Calculated properties

compound & symmetry & measured & method & remark & result \\
\hline
rhombohedral ordered In0.25Al0.75BO3 & No. 155 & - & r2SCAN & - & band gap pressure coefficient 42.8 meV/GPa; calculated band-gap deformation potential dE_g/d ln V -8.54 eV; calculated slope of the minimum direct gap vs. ln(V/V0) -8.02 eV; bulk modulus 200 GPa \\
orthorhombic InMgLaSe3 & No. 63 & - & r2SCAN+rVV10 & - & band gap pressure coefficient -172 meV/GPa; calculated band-gap deformation potential dE_g/d ln V 4.09 eV; calculated slope of the minimum direct gap vs. ln(V/V0) 2.53 eV; bulk modulus 23.9 GPa \\
orthorhombic MoY3O7 & No. 20 & - & r2SCAN+U & - & band gap pressure coefficient 7.2 meV/GPa; calculated band-gap deformation potential dE_g/d ln V -0.98 eV; calculated slope of the minimum direct gap vs. ln(V/V0) -0.77 eV; d ln M/d ln V 0.20; bulk modulus 137 GPa \\
SmAlO3 & Pnma & bulk modulus = 198 GPa (orthorhombic perovskite, Brillouin scattering) & r2SCAN & 4f levels left out & band gap pressure coefficient -24.5 meV/GPa; calculated band-gap deformation potential dE_g/d ln V 4.84 eV; calculated slope of the minimum direct gap vs. ln(V/V0) 4.85 eV; bulk modulus 197 GPa \\
rock-salt gallium(III) nitride & - & bulk modulus = 208 GPa (NaCl type, high-pressure phase, equation-of-state fit, high-pressure X-ray diffraction); GaN (wurtzite, P63mc): pressure slope of the gap = 42 meV/GPa (linear term of quadratic fit) & r2SCAN & - & band gap pressure coefficient 28.0 meV/GPa; calculated band-gap deformation potential dE_g/d ln V -6.83 eV; calculated slope of the minimum direct gap vs. ln(V/V0) -13.3 eV; bulk modulus 244 GPa \\
orthorhombic AlInO3 & No. 62 & - & r2SCAN & - & band gap pressure coefficient 36.1 meV/GPa; calculated band-gap deformation potential dE_g/d ln V -7.87 eV; calculated slope of the minimum direct gap vs. ln(V/V0) -7.90 eV; bulk modulus 218 GPa \\
K2SnSi3O9 & P63/m & - & r2SCAN & - & band gap pressure coefficient 78.3 meV/GPa; calculated band-gap deformation potential dE_g/d ln V -6.10 eV; calculated slope of the minimum direct gap vs. ln(V/V0) -5.64 eV; bulk modulus 77.8 GPa \\
monoclinic Ni3GeS4 & No. 5 & - & r2SCAN & - & band gap pressure coefficient -36.1 meV/GPa; calculated band-gap deformation potential dE_g/d ln V 2.98 eV; calculated slope of the minimum direct gap vs. ln(V/V0) 1.73 eV; d ln M/d ln V 1.07; bulk modulus 82.6 GPa \\